First-principles data

[DFT (PBEsol)] Y₂Pt₃PdAl₂ (space group P3m1): volume = 18.2 Å³ per atom
[DFT (PBEsol)] LiSe (space group Cmce) (remark: doubtful: it relaxed to a cell whose proportions differ from the given one's by over 8%): volume = 18.2 Å³ per atom
[r2SCAN meta-GGA] K₂WCl₄I₂ (space group I4/mmm): volume = 31.4 Å³ per atom
[r2SCAN meta-GGA] Sr₅N₂Se₂ (space group C2/m), at 8 GPa: volume = 23.1 Å³ per atom
[HSE06 hybrid DFT] ordered Mg₀.₅Hg₀.₂₅Cd₀.₂₅Te (space group P3m1): volume = 34.6 Å³ per atom
[r2SCAN meta-GGA] Mg₄Hg₂STe₅ (space group P3m1), at 1 GPa: volume = 25.4 Å³ per atom
[r2SCAN meta-GGA] silicon dioxide (space group P6₃22), -2.4% uniaxial strain along [11-20]: volume = 15.3 Å³ per atom [experiment: unstrained SiO2 (P3221): volume = 12.57 Å³/atom (diffraction)]
[PET-OMat-S (machine-learned potential)] BaPd₂S₄ (space group P2₁/m), -0.8% biaxial strain in the (001) plane: volume = 22.8 Å³ per atom
[PET-OMat-S (machine-learned potential)] CoNi₂Sn (space group P4/mmm): volume = 12.9 Å³ per atom
[PET-OMat-S (machine-learned potential)] Cd₂PbSiP₄ (space group I4̄2m): volume = 24.7 Å³ per atom
[DFT (PBEsol)] CGeSi₃ (space group C2/m): volume = 16.2 Å³ per atom
[r2SCAN meta-GGA] B6NAs5 (space group Pmm2): volume = 12.3 Å³ per atom
[optB86b-vdW] Ta5Nb3 (space group Im-3m): volume = 17.9 Å³ per atom
[WC] ordered AgIn₀.₅Ga₀.₅O₂ (space group P312): volume = 13.3 Å³ per atom
[MEAM (force field)] α-chromium metal: volume = 12.0 Å³ per atom [experiment: volume = 11.99 Å³/atom (diffraction)]
[SevenNet-0 (machine-learned potential)] NiCu₅Pd₃ (space group Imm2): volume = 13.0 Å³ per atom